DFT results

Calculations on Ir_{Sn} in Cu₂ZnSnSe₄ (copper zinc tin selenide) [#121] (1 out of 4) with HSE06 hybrid DFT yield a computed width of the largest electronic gap close to EF of 0.518 eV and a computed E_LUMO − E_HOMO of 0.000 eV. As measured, undoped Cu2ZnSnSe4 (tetragonal (kesterite or stannite), I-4) has a band gap of 0.95 eV (300 K, spectroscopic ellipsometry).

With r2SCAN meta-GGA, we obtain for the Sr-Pt-Zn compound Sr₃Pt₄Zn₄ [#121] a N(E) within ~0.4 eV of EF of 0.333 states/eV per atom.

With HSEsol, we obtain for the (0001) face of Mn-Pt compound MnPt₃ [#194] (thickness t = 9.0 Å) (remark: doubtful) an E_vac − EF of 5.23 eV.

Calculations on the (100) face of Ta-Rh compound Ta₄Rh₅ [#139] (thickness t = 12.6 Å) with r2SCAN+SOC yield an E_vac − EF of 4.28 eV.

Calculations on the Au-Ag compound Au₂Ag [#70] with DFT (PBEsol) yield a N(E) within ~0.4 eV of EF of 0.304 states/eV per atom.

Calculations on the Ag-In compound AgIn₅ [#65] with r2SCAN meta-GGA yield a ΔEf of 0.03 eV/atom.

With N12, we obtain for neutral V_{Rh} in La-Rh-Co-Ga compound LaRh₂CoGa₄ [#166] (32-atom supercell, elemental reference states) (remark: doubtful: it includes the strain energy of another functional's geometry) a defect formation enthalpy ΔHf of 2.05 eV.

Calculations on the (101) face of RaAgPoF [#129] (thickness t = 8.4 Å) with HSE06 hybrid DFT yield a computed band gap of 0.97 eV.